Computed values

## ZrNiInSe₃ [Cmcm], Co replacing Ni, on 1 of 6 sublattice sites
PBEsol results
density of states within about 0.4 eV of the Fermi level: 0.519 states/eV per atom
spin polarisation near the Fermi level: -6.27 %
net spin moment of the cell: 1.421 μB
largest spin moment on one atom: 1.122 μB

## TiCoSi [P6̄2m], Au replacing Si (next to 6 Co and 3 Ti), on 1 of 9 sublattice sites
PBEsol results
density of states within about 0.4 eV of the Fermi level: 0.740 states/eV per atom

## TaRu₂In [P4/mmm]
r²SCAN results
volume: 16.1 Å³/atom

## Na2TlPO4 [I-42m]
PBEsol results
formation energy: -1.98 eV/atom

## Ba₃Ag₃AuIn₂ [Cm]
r²SCAN results
mean distance from Au to its 4 nearest neighbours: 3.032 Å
mean distance from Ag to its 4 nearest neighbours: 3.009 Å

## Ti8Al2CN5 [P-3m1]
PBEsol results
elastic constant C33: 378.5 GPa
elastic constant C44: 162.8 GPa
Poisson's ratio (Hill average): 0.198

## FeRh₃Al₂ [P4/mmm], Mn replacing Fe, on 1 of 4 sublattice sites
r²SCAN+rVV10 results
substitution energy: -0.76 eV

## BaLa3Te4 [Cmmm]
SevenNet-l3i5 (machine-learned potential) results
volume: 36.9 Å³/atom

## Ag₂AlTe₃ [Cc], (010) surface plane, 19.9 Å slab
r²SCAN results
work function: 5.56 eV

## Rb3NiO2, (100) film, about 9 Å thick
PBEsol results
calculated band gap: 0.00 eV

## Mg₆RhIn₂ [P31m], neutral In vacancy defect, 54-atom simulation cell
rev-vdW-DF2 results
density of states within about 0.4 eV of the Fermi level: 0.370 states/eV per atom

## SrCuCo₂F₈ [Cmmm]
PBEsol results
lattice constant a: 6.818 Å
lattice constant b: 7.156 Å
lattice constant c: 6.501 Å
density: 4.409 g/cm³
mean distance to the nearest neighbour: 2.020 Å
mean distance from Co to its 6 nearest neighbours: 2.018 Å

## NbIr [Pmma], Au substituting for Nb (site 2 of 2), 1 in 12
SevenNet-l3i5 (machine-learned potential) results
substitution energy: 0.85 eV

## AuAl [Cmcm], In replacing Al, on 1 of 12 sublattice sites
PET-OMAD-S (machine-learned potential) results
substitution energy: 0.63 eV

## Cs2SrSn2S4 [C2/m], (110) surface, 7.9 Å film
HLE16 results
ionization potential: 4.79 eV

## Sr₂Rh₄Sn₃Sb [P4̄m2], neutral Rh vacancy defect (site 1 of 3), 30-atom host supercell, chemical potentials taken from the elemental phases
MACE-MPA-0 (machine-learned potential) results
formation energy: 0.93 eV

## La₂CuO₄ [Cmce]
vdW-DF2 results
density of states within about 0.4 eV of the Fermi level: 0.147 states/eV per atom

## VP₄, (001)-cut slab, approximately 8 Å thick
r²SCAN results
work function: 5.15 eV

## Ti₂Pd₃ [Cmcm]
PET-OMat-S (machine-learned potential) results
volume: 15.7 Å³/atom
experimental value: volume 15.33 Å³/atom (diffraction)

## Na₃TeF [Pm3̄m], S replacing Te, on 1 of 8 sublattice sites
MACE-MPA-0 (machine-learned potential) results
substitution energy: 0.19 eV

## ZrS [P4/nmm], P substituting for S, 1 in 16
r²SCAN results
substitution energy: 0.44 eV

## UIr2 [Fd-3m], La substituting for U, 1 in 8
LDA results
remark: doubtful
net spin moment of the cell: 6.133 μB

## W₂MoVS₈ [Imm2], neutral S vacancy defect (site 2 of 4), 24-atom simulation cell
N12 results
density of states within about 0.4 eV of the Fermi level: 0.245 states/eV per atom

## Hf₃ZrTi₄As₄ [Amm2]
PBEsol results
bulk modulus: 153 GPa